Calculations on Pd2Si (space group P-62m) (+2.4% uniaxial strain along [1-100]) with PBEsol yield an atomic volume of 13.9 Å^3/atom. In experiments on unstrained Pd2Si (P-62m), the volume is 13.94 Å³/atom (diffraction).
With LAK, we obtain for monoclinic V2W3 (space group C2/m) (uniaxial strain ε = +3.6% along [001]) an electronic density of states near the Fermi level (within about 0.2 eV) of 0.601 states/eV per atom.
Calculations on D019 Ti3Sn (space group P6_3/mmc) (under an applied pressure of 3 GPa) with WC yield a calculated E_gap of 0.00 eV.
Calculations on rutile MgF2 (space group P42/mnm) with vdW-DF-C09 yield an average electron effective mass of 0.52 m₀.
Calculations on orthorhombic MnCoNi2 (space group Pmmm) with revPBE yield an electronic density of states near the Fermi level (within about 0.4 eV) of 1.222 states/eV per atom and a largest on-site spin moment of 2.842 μ_B.
With GLLB-SC, we obtain for ScGe2SbTe5 (space group P3m1) a calculated lowest direct bandgap of 0.794 eV.
Calculations on tetragonal V2O5 (vanadium(V) oxide) (space group I4/mmm) (at the lattice parameters of Ta2O5) with r2SCAN yield a calculated E_gap of 0.00 eV. Measurements on unstrained V2O5 (Pmmn) find a band gap of 2.2 eV.
With HSE06, we obtain for monoclinic AlB2N3 (space group Cc) a calculated E_gap of 4.58 eV.
Calculations on ScV3As5 (space group P-62m) (at 4 GPa) with PBEsol yield a unit-cell edge length a of 7.835 angstrom, a unit-cell parameter c of 3.651 angstrom, a density ρ of 4.897 g/cm³, an average nearest-neighbour interatomic distance of 2.345 angstrom, a minimum first-shell distance around Sc of 2.624 angstrom and a longest Sc–neighbour distance in the first coordination sphere of 2.624 angstrom.
With rev-vdW-DF2, we obtain for B1 lithium hydride (under biaxial strain of +2% in the (001) plane, other dimensions fixed) a total energy per atom referenced to zero strain of 1.290 meV atom⁻¹ and an average in-plane stress (tensile positive) of 1.713 GPa.
Calculations on monoclinic FePtGe2 (space group P2_1) ((001)-plane biaxial strain: -2.4%) with PET-OMat-S (machine-learned potential) yield an atomic volume of 14.6 Å^3/atom.
With r2SCAN+rVV10, we obtain for monoclinic TaNbSe3 (space group P2_1/m) (under an applied pressure of 4 GPa) a calculated E_gap of 0.00 eV.
With PBEsol, we obtain for MnCoGe (space group P63/mmc) (+2% biaxial strain in the (0001) plane) an out-of-plane strain normal to (0001) of -0.931 %.
With MACE-MPA-0 (machine-learned potential), we obtain for hexagonal Sb2InP3 (space group P-6m2) a lowest zone-center optical phonon frequency (negative if imaginary) of 57.38 cm⁻¹.
With PBE, we obtain for trigonal Si3C2Ge (space group P3m1) an E_form of 0.20 eV per atom.
With LDA, we obtain for Mg2ZrTiO6 (space group I4mm) a calculated lowest direct bandgap of 2.973 eV.